Calculated properties

With DFT-PBEsol, we obtain for Au3Pd [Pmm2] a formation energy of -0.05 eV/atom. As measured, Au3Pd (alloy, Fm-3m) has a formation enthalpy of -32 kJ/mol, or -0.082 eV/atom (298 K, direct reaction calorimetry). Calculations on trigonal GaAl3AsBi3 [P3m1] with HISS+SOC (remark: doubtful) yield a calculated smallest direct gap of 0.388 eV. Calculations on cubic MnCo [Pm-3m] with rSCAN yield a calculated band gap of 0.00 eV. Calculations on tetragonal NiIrFe [I4mm] with MN15-L yield a density of states within about 0.2 eV of the Fermi level of 0.891 states/eV per atom, a mean Fermi velocity of 3.868 10⁵ m/s, a spin polarisation near the Fermi level of -39.80 % and a largest spin moment on one atom of 3.192 μB. With DFT-PBEsol, we obtain for monoclinic Sc2S2O6ClF [Pm] (in the Sc2Se2O6ClF lattice) a static dielectric constant of 9.7. Calculations on monoclinic HgZnMgO3 [P2/m] (-2% [001] uniaxial strain) with DFT-PBEsol (remark: doubtful) yield a mean electronic relative permittivity of 6.244 and a long-wavelength refractive index (mean over directions) of 2.499. With N12, we obtain for In2AlBAs4 [Amm2] (+2.25% biaxial strain in the (001) plane, other dimensions held) (remark: without LO-TO splitting) a highest zone-center phonon frequency of 498 cm-1. With DFT-PBEsol, we obtain for rhombohedral ordered W1.5Mo1.5Sn0.5Ge0.5 [R3] (in the Nb3Mo3SnGe lattice) a phonon-limited resistivity at 300 K of 21.6 μΩ cm. With SCAN+rVV10, we obtain for Hf3S3Se2Te [R3] a hole mass (harmonic mean over directions) of 0.276 m_e. With SevenNet-l3i5 (machine-learned potential), we obtain for tetragonal Co4CuFeSc2C2 [I4/mmm] (at 4 gigapascals) (remark: without LO-TO splitting) a highest zone-center phonon frequency of 623 cm-1. Calculations on monoclinic ordered Hf2.5Ti0.5MoGa2 [Cm] with DFT-r2SCAN yield a density of states within about 0.4 eV of the Fermi level of 0.386 states/eV per atom, a highest zone-centre vibration of the computed cell of 252.0 cm⁻¹ and an energy of mixing from Ti3MoGa2 and Hf3MoGa2 in the Cmmm structure of 20.35 meV/atom. Calculations on tetragonal Co2GeS4 [I-42m] (in the Mn2GeS4 lattice) with vdW-DF-cx yield a net magnetic moment of 0.00 μB/atom. With PET-OMAD-S+D3(BJ) (machine-learned potential), we obtain for rhombohedral ordered Hg0.25Zn0.75S0.25Te0.75 [R3m] (in the HgCd3STe3 lattice) (remark: without LO-TO splitting) a highest zone-center phonon frequency of 266 cm-1. Calculations on cubic ZnCo4Sc [F-43m] (+1.5% [111] uniaxial strain) with DFT-PBEsol (remark: without LO-TO splitting) yield a highest zone-center phonon frequency of 375 cm-1. With DFT-r2SCAN, we obtain for CrB4 [Immm] (+1.6% uniaxial strain along [100]) a lattice constant a of 2.894 Å, a lattice constant b of 4.718 Å, a lattice constant c of 5.452 Å, a density of 4.248 g/cm³, a mean distance to the nearest neighbour of 1.798 Å and a shortest distance from B to its first shell of neighbours of 1.727 Å. When CrB4 (Immm) is measured, a = 2.872, b = 4.748, c = 5.486 Å (293 K, diffraction, on the paper's own axes). When unstrained CrB4 (Pnnm) is measured, the density is 4.25 g/cm³ (theoretical density). Calculations on hexagonal ZrTa2N3 [P-62c] with DFT-PBEsol yield an elastic constant C33 of 612.3 GPa, an elastic constant C44 of 170.0 GPa, a Poisson's ratio (Hill average) of 0.252, a longitudinal speed of sound in a polycrystal of 6.637 km/s, a transverse speed of sound in a polycrystal of 3.820 km/s and an elastic Debye temperature of 555.1 K. With PET-MAD-S 1.6 (machine-learned potential), we obtain for orthorhombic ordered Sc2In0.5Al0.25Ga0.25 [Imm2] a volume of 22.0 Å³/atom. Calculations on tetragonal LiSrBa [I4mm] with DFT-r2SCAN yield a phonon-limited resistivity at 300 K of 44.6 μΩ cm. With DFT (LDA), we obtain for rhombohedral AuCa2N [R3m] a calculated band gap of 0.61 eV. Calculations on YScCSe [P-3m1] with DFT-PBEsol yield a lowest optical phonon at the zone centre (negative if imaginary) of 83.66 cm⁻¹. Calculations on tetragonal CuAuAgSbSe4 [I-4] with PBEsol+D3 (remark: doubtful: it includes the strain energy of another functional's geometry) yield a formation energy of 0.01 eV/atom. Calculations on TaNbW2Mo8 [P-1] (+1.2% biaxial strain in the (100) plane) with DFT-PBEsol (remark: without LO-TO splitting) yield a highest zone-center phonon frequency of 270 cm-1. Calculations on monoclinic CdZnAs2O7 [Cc] with r2SCAN+rVV10 yield a volume of 12.7 Å³/atom. With DFT-HSE06, we obtain for monoclinic AlAgCsF6 [C2] a density of states within about 0.2 eV of the Fermi level of 0.544 states/eV per atom.